First-principles data

MoPt2-type Pt2V by DFT (r2SCAN) -> cell volume per atom 14.7 Å^3/atom; vs expt.: volume 14.39 Å³/atom (diffraction)
OsSe2 in Pa-3 by DFT (PBE) -> cell volume per atom 18.1 Å^3/atom; vs expt.: volume 17.52 Å³/atom (diffraction)
ceria (CeO2) by rev-vdW-DF2 -> elastic stiffness constant C33 339 GPa, elastic stiffness constant C44 56.1 GPa, elastic stiffness constant C66 56.1 GPa; vs expt.: C44 60 GPa (fluorite, single crystal, 298 K)
red lead (Pb3O4), at the r2SCAN geometry by LC-ωPBE -> theoretical Eg (direct) 6.76 eV
alpha-MnSO4 by r2SCAN+D3 (remark: D3 may have made this false) -> lattice parameter a 5.284 Å, unit-cell parameter b 8.007 Å, lattice constant c 6.718 Å; vs expt.: a = 5.267, b = 8.046, c = 6.848 Å (diffraction, on the paper's own axes)
In4P6S18 in #14 by DFT (PBEsol) -> lattice parameter a 6.961 Å, unit-cell parameter b 10.500 Å, lattice constant c 18.174 Å, lattice angle β 106.82 degrees
Rb2CO3 in #14 by hybrid DFT (HSE06) -> lattice parameter a 5.908 Å, unit-cell parameter b 10.066 Å, lattice constant c 7.628 Å, lattice angle β 95.83 degrees
beta-GeS2 in P21/c by vdW-DF-cx -> formation energy -0.34 eV per atom; vs expt.: formation enthalpy -125 kJ/mol (at 298 K, by fluorine bomb calorimetry)
spinel CdCr2O4 in Fd-3m by PBEsol+U, on the crystal relaxed again in that (remark: the highest of several) -> zone-center LO phonon frequency 660 1/cm
monoclinic Ga2O3, at the r2SCAN geometry by r2SCAN with independent particles and HSE06's gap, at long wavelengths -> refraction index 1.86, birefringence Δn 0.0240; vs expt.: refractive index 1.93
α-MnS in Fm-3m by vdW-DF3-opt2 (remark: in its own antiferromagnetic order) -> net magnetic moment μ 0.00 μB/atom
α-Cd3As2 in #142 by DFT (PBEsol) -> formation energy -0.05 eV per atom; vs expt.: formation enthalpy -41.84 kJ/mol (tetragonal, 298 K)